Crystal	Symmetry	Case	Theory	Average volume per atom [Å³ per atom]	measured
orthorhombic Mg2BaO3	Cmc21, orthorhombic	ISPIN = 1	DFT-r2SCAN	15	-
tetragonal Sm2O2Te	I4/mmm, tetragonal	-	r2SCAN+rVV10	20	volume = 20.23 Å³/atom (diffraction)
trigonal Mo2In18TeO36	P-3, trigonal	-	DFT-HSE06	12	-
half-Heusler NbIrGe	F-43m	-	DFT-r2SCAN	18	NbIrGe (Pnma): volume = 15.52 Å³/atom (diffraction)
Al2Si2O7	C2/c	-	r2SCAN0	10	-
alpha-Bi2Te3	-	-	r2SCAN+D4	35	volume = 33.95 Å³/atom (diffraction)
orthorhombic Ti3Y2O8Cl2	Pbcn, orthorhombic	-	DFT-r2SCAN	14	-
orthorhombic Ir5Mo3	Amm2, orthorhombic	-	DFT-r2SCAN	15	-
monoclinic Cd2HgTe2Se	Cm, monoclinic	-	r2SCAN+rVV10	32	-
trigonal Zr9Te17	P3m1, trigonal	ISPIN = 1	r2SCAN+rVV10	32	-
rhombohedral MgLu16O24	R3, rhombohedral	ISPIN = 1	DFT-r2SCAN	14	-
tetragonal TiHfN2	P4/mmm, tetragonal	-	r2SCAN+rVV10	11	-
Nb6InAl	Pm-3	-	DFT-r2SCAN	18	-
CdIn2Se4	I-42m	-	DFT-r2SCAN	29	-
Ni2MnGe	I4/mmm	-	DFT-r2SCAN	12	-
Pd8In2S	P4/mmm	-	DFT-r2SCAN	16	-